We ran GGA-PBEsol on Hf2Zr5CN6 (Cm) and found that its heat of formation is -1.85 eV/atom.

We ran SevenNet-l3i5 (machine-learned potential) on Sb2V2P3Cl3 (Pmm2, #25) and found that its heat of formation is -0.27 eV/atom.

When 3R-MoTe2 is calculated with rev-vdW-DF2, the heat of formation is -0.25 eV/atom. As measured, MoTe2 (P21/m) has a formation enthalpy of -84 kJ/mol, or -0.2902 eV/atom (powder, 298.15 K, quoted from O'Hare and Hope).

When the tin tungsten rhenium sulfide Sn2WReS8 (Pmm2, #25) is calculated with PET-OMat-S (machine-learned potential) (remark: doubtful: the cells may differ in a second way, such as a distortion that only some of them made, so their differences needn't come from the stated change), the heat of formation is -0.23 eV/atom.

We ran PW91 on intermetallic Sr2Pd5Cd5 (P-6m2, #187) and found that its heat of formation is -0.50 eV/atom.

We ran GGA-PBEsol on MgSiAs2 (Pna2_1, #33) and found that its heat of formation is -0.28 eV/atom.

When the titanium tungsten ruthenium nitride TiWRu2N2 (P4mm, #99) is calculated with PET-OMat-S (machine-learned potential), the heat of formation is 0.13 eV/atom.

When GeSiSb2O (Cc, #9) is calculated with GGA-PBEsol, the heat of formation is -0.38 eV/atom.

We ran PET-OMAD-S (machine-learned potential) on Zr6CN3 (R3, #146) and found that its heat of formation is -1.44 eV/atom.

When the gold mercury germanide AuHgGe8 (C222, #21) is calculated with GGA-PBEsol (remark: doubtful: it includes the strain energy of another functional's geometry), the heat of formation is 0.19 eV/atom.

When the lanthanum lutetium oxide LaLuO3 (P3m1, #156) is calculated with GGA-PBE (remark: doubtful: it includes the strain energy of another functional's geometry), the heat of formation is -3.34 eV/atom.

When Cs2CuAsI6 (Fm-3m, #225) is calculated with GGA-PBEsol, the heat of formation is -1.03 eV/atom.